Calculated properties

[PBE+D3(BJ)] hexagonal InAs (P6₃/mmc), external pressure of 4 GPa: volume = 21.9 Å³ per atom; vs lab value: InAs (F-43m) at ambient pressure: volume = 27.79 Å³/atom (diffraction)
[PW91] orthorhombic TiTaSi₂ (Pmmm): formation energy = -0.36 eV per atom
[r²SCAN] 27R-SiC: hole mass (harmonic mean over directions) = 0.600 m_e; vs lab value: SiC (phase not stated): hole mass = 1 m_e (mean value)
[r²SCAN] HfZr3O8 (Pm): calculated band gap = 4.81 eV